Simulation summary

compound, space group, theory, result, experimental value
delafossite CuScO2, R-3m, r²SCAN, directionally averaged linear thermal expansion coefficient αL at 100 K -0.4 ppm/K; directionally averaged linear thermal expansion coefficient αL at 200 K 2.3 ppm/K; directionally averaged linear thermal expansion coefficient αL at 300 K 3.8 ppm/K; directionally averaged linear thermal expansion coefficient αL at 400 K 4.6 ppm/K; directionally averaged linear thermal expansion coefficient αL at 500 K 5.1 ppm/K; directionally averaged linear thermal expansion coefficient αL at 700 K 5.5 ppm/K, -
normal spinel MgAl2O4, -, r²SCAN, directionally averaged linear thermal expansion coefficient αL at 100 K 0.7 ppm/K; directionally averaged linear thermal expansion coefficient αL at 200 K 3.6 ppm/K; directionally averaged linear thermal expansion coefficient αL at 300 K 5.7 ppm/K; directionally averaged linear thermal expansion coefficient αL at 400 K 6.9 ppm/K; directionally averaged linear thermal expansion coefficient αL at 500 K 7.5 ppm/K; directionally averaged linear thermal expansion coefficient αL at 700 K 8.2 ppm/K, linear thermal expansion coefficient = 7.45 10⁻⁶/K
FeB, Cmcm, r²SCAN, directionally averaged linear thermal expansion coefficient αL at 1000 K 9.6 ppm/K; directionally averaged linear thermal expansion coefficient αL at 1300 K 9.8 ppm/K, -
scheelite ZrGeO4, -, r²SCAN, directionally averaged linear thermal expansion coefficient αL at 1000 K 6.7 ppm/K; directionally averaged linear thermal expansion coefficient αL at 1300 K 6.8 ppm/K, -
CaBe2N2, No. 140, r²SCAN, directionally averaged linear thermal expansion coefficient αL at 100 K 5.3 ppm/K; directionally averaged linear thermal expansion coefficient αL at 200 K 9.0 ppm/K; directionally averaged linear thermal expansion coefficient αL at 300 K 10.6 ppm/K; directionally averaged linear thermal expansion coefficient αL at 400 K 11.6 ppm/K; directionally averaged linear thermal expansion coefficient αL at 500 K 12.3 ppm/K; directionally averaged linear thermal expansion coefficient αL at 700 K 13.0 ppm/K, -
ordered Sn0.75Ge0.25Te, No. 160, r²SCAN+rVV10, directionally averaged linear thermal expansion coefficient αL at 100 K 13.3 ppm/K; directionally averaged linear thermal expansion coefficient αL at 200 K 14.3 ppm/K; directionally averaged linear thermal expansion coefficient αL at 300 K 14.5 ppm/K; directionally averaged linear thermal expansion coefficient αL at 400 K 14.6 ppm/K; directionally averaged linear thermal expansion coefficient αL at 500 K 14.6 ppm/K; directionally averaged linear thermal expansion coefficient αL at 700 K 14.6 ppm/K, -
β-Sr2SiO4, No. 14, r²SCAN, directionally averaged linear thermal expansion coefficient αL at 100 K 6.8 ppm/K; directionally averaged linear thermal expansion coefficient αL at 200 K 9.7 ppm/K; directionally averaged linear thermal expansion coefficient αL at 300 K 10.9 ppm/K; directionally averaged linear thermal expansion coefficient αL at 400 K 11.5 ppm/K; directionally averaged linear thermal expansion coefficient αL at 500 K 11.9 ppm/K; directionally averaged linear thermal expansion coefficient αL at 700 K 12.2 ppm/K, -
Sc5Pd4Si6, No. 71, r²SCAN, directionally averaged linear thermal expansion coefficient αL at 100 K 5.7 ppm/K; directionally averaged linear thermal expansion coefficient αL at 200 K 9.1 ppm/K; directionally averaged linear thermal expansion coefficient αL at 300 K 10.3 ppm/K; directionally averaged linear thermal expansion coefficient αL at 400 K 10.8 ppm/K; directionally averaged linear thermal expansion coefficient αL at 500 K 11.0 ppm/K; directionally averaged linear thermal expansion coefficient αL at 700 K 11.2 ppm/K, -
V3B2, No. 127, r²SCAN, directionally averaged linear thermal expansion coefficient αL at 100 K 1.3 ppm/K; directionally averaged linear thermal expansion coefficient αL at 200 K 3.8 ppm/K; directionally averaged linear thermal expansion coefficient αL at 300 K 5.3 ppm/K; directionally averaged linear thermal expansion coefficient αL at 400 K 6.1 ppm/K; directionally averaged linear thermal expansion coefficient αL at 500 K 6.6 ppm/K; directionally averaged linear thermal expansion coefficient αL at 700 K 7.0 ppm/K, -
wolframite-type GaTaO4, P2/c, r²SCAN, directionally averaged linear thermal expansion coefficient αL at 1000 K 6.8 ppm/K; directionally averaged linear thermal expansion coefficient αL at 1300 K 6.9 ppm/K, -
AlTiN2, P4/mmm, r²SCAN, directionally averaged linear thermal expansion coefficient αL at 1000 K 10.7 ppm/K; directionally averaged linear thermal expansion coefficient αL at 1300 K 10.9 ppm/K, -
Ga8SbAs7, F-43m, r²SCAN, directionally averaged linear thermal expansion coefficient αL at 1000 K 7.4 ppm/K; directionally averaged linear thermal expansion coefficient αL at 1300 K 7.4 ppm/K, -
Ba3Rh(CN)3, No. 176, r²SCAN, directionally averaged linear thermal expansion coefficient αL at 100 K 7.2 ppm/K; directionally averaged linear thermal expansion coefficient αL at 200 K 9.9 ppm/K; directionally averaged linear thermal expansion coefficient αL at 300 K 10.9 ppm/K; directionally averaged linear thermal expansion coefficient αL at 400 K 11.3 ppm/K; directionally averaged linear thermal expansion coefficient αL at 500 K 11.6 ppm/K; directionally averaged linear thermal expansion coefficient αL at 700 K 11.9 ppm/K, -
Ba2MoO5, Pna21, r²SCAN, directionally averaged linear thermal expansion coefficient αL at 100 K 12.1 ppm/K; directionally averaged linear thermal expansion coefficient αL at 200 K 14.8 ppm/K; directionally averaged linear thermal expansion coefficient αL at 300 K 15.6 ppm/K; directionally averaged linear thermal expansion coefficient αL at 400 K 15.9 ppm/K; directionally averaged linear thermal expansion coefficient αL at 500 K 16.1 ppm/K; directionally averaged linear thermal expansion coefficient αL at 700 K 16.3 ppm/K, -
karrooite (MgTi2O5), Cmcm, r²SCAN, directionally averaged linear thermal expansion coefficient αL at 200 K 5.3 ppm/K; directionally averaged linear thermal expansion coefficient αL at 300 K 7.0 ppm/K; directionally averaged linear thermal expansion coefficient αL at 400 K 8.0 ppm/K; directionally averaged linear thermal expansion coefficient αL at 500 K 8.5 ppm/K; directionally averaged linear thermal expansion coefficient αL at 700 K 9.0 ppm/K; directionally averaged linear thermal expansion coefficient αL at 1000 K 9.3 ppm/K, "linear thermal expansion coefficient = 10.2 10⁻⁶/K (pseudobrookite, 298 to 873 K, in situ neutron powder diffraction)"
SnGe3O8, Immm, r²SCAN, directionally averaged linear thermal expansion coefficient αL at 1000 K 8.0 ppm/K; directionally averaged linear thermal expansion coefficient αL at 1300 K 8.1 ppm/K, -
MnFeGe, No. 164, r²SCAN, directionally averaged linear thermal expansion coefficient αL at 100 K 13.0 ppm/K; directionally averaged linear thermal expansion coefficient αL at 200 K 17.9 ppm/K; directionally averaged linear thermal expansion coefficient αL at 300 K 19.1 ppm/K; directionally averaged linear thermal expansion coefficient αL at 400 K 19.6 ppm/K; directionally averaged linear thermal expansion coefficient αL at 500 K 19.8 ppm/K, -
H-phase Ti2AlN, -, r²SCAN, directionally averaged linear thermal expansion coefficient αL at 100 K 2.5 ppm/K; directionally averaged linear thermal expansion coefficient αL at 200 K 5.8 ppm/K; directionally averaged linear thermal expansion coefficient αL at 300 K 7.3 ppm/K; directionally averaged linear thermal expansion coefficient αL at 400 K 8.0 ppm/K; directionally averaged linear thermal expansion coefficient αL at 500 K 8.4 ppm/K; directionally averaged linear thermal expansion coefficient αL at 700 K 8.9 ppm/K, "linear thermal expansion coefficient = 8.8 10⁻⁶/K (211 MAX phase, polycrystal, dilatometry)"
Y6MoO12, No. 148, r²SCAN, directionally averaged linear thermal expansion coefficient αL at 1000 K 10.3 ppm/K; directionally averaged linear thermal expansion coefficient αL at 1300 K 10.4 ppm/K, -
luzonite-type In0.25Ga0.75P, No. 215, r²SCAN, directionally averaged linear thermal expansion coefficient αL at 1000 K 6.4 ppm/K; directionally averaged linear thermal expansion coefficient αL at 1300 K 6.5 ppm/K, -
Mg2Si, Pnma, r²SCAN, directionally averaged linear thermal expansion coefficient αL at 100 K 11.0 ppm/K; directionally averaged linear thermal expansion coefficient αL at 200 K 16.8 ppm/K; directionally averaged linear thermal expansion coefficient αL at 300 K 18.5 ppm/K; directionally averaged linear thermal expansion coefficient αL at 400 K 19.2 ppm/K; directionally averaged linear thermal expansion coefficient αL at 500 K 19.5 ppm/K; directionally averaged linear thermal expansion coefficient αL at 700 K 19.8 ppm/K, "Mg2Si (CaF2 type, Fm-3m): linear thermal expansion coefficient = 14.8 10⁻⁶/K"
AlB2-type ZrB2, -, r²SCAN, directionally averaged linear thermal expansion coefficient αL at 100 K 1.3 ppm/K; directionally averaged linear thermal expansion coefficient αL at 200 K 3.5 ppm/K; directionally averaged linear thermal expansion coefficient αL at 300 K 5.0 ppm/K; directionally averaged linear thermal expansion coefficient αL at 400 K 6.0 ppm/K; directionally averaged linear thermal expansion coefficient αL at 500 K 6.5 ppm/K; directionally averaged linear thermal expansion coefficient αL at 700 K 7.1 ppm/K, linear thermal expansion coefficient = 6.83 10⁻⁶/K (C32)
Ca2Zr7O16, No. 148, r²SCAN, directionally averaged linear thermal expansion coefficient αL at 100 K 3.6 ppm/K; directionally averaged linear thermal expansion coefficient αL at 200 K 6.7 ppm/K; directionally averaged linear thermal expansion coefficient αL at 300 K 8.1 ppm/K; directionally averaged linear thermal expansion coefficient αL at 400 K 8.8 ppm/K; directionally averaged linear thermal expansion coefficient αL at 500 K 9.2 ppm/K; directionally averaged linear thermal expansion coefficient αL at 700 K 9.6 ppm/K, -
SnGe7, P-43m, r²SCAN, directionally averaged linear thermal expansion coefficient αL at 100 K 3.4 ppm/K; directionally averaged linear thermal expansion coefficient αL at 200 K 6.2 ppm/K; directionally averaged linear thermal expansion coefficient αL at 300 K 7.0 ppm/K; directionally averaged linear thermal expansion coefficient αL at 400 K 7.3 ppm/K; directionally averaged linear thermal expansion coefficient αL at 500 K 7.5 ppm/K; directionally averaged linear thermal expansion coefficient αL at 700 K 7.7 ppm/K, -